Calculated properties

## rock-salt ZnO [Fm-3m]
r²SCAN results
mass density: 6.902 g/cm³
lattice constant a: 4.278 angstrom
measured: density = 6.91 g/cm³ (rock salt), a = 4.28 Å (powder, energy-dispersive synchrotron X-ray diffraction)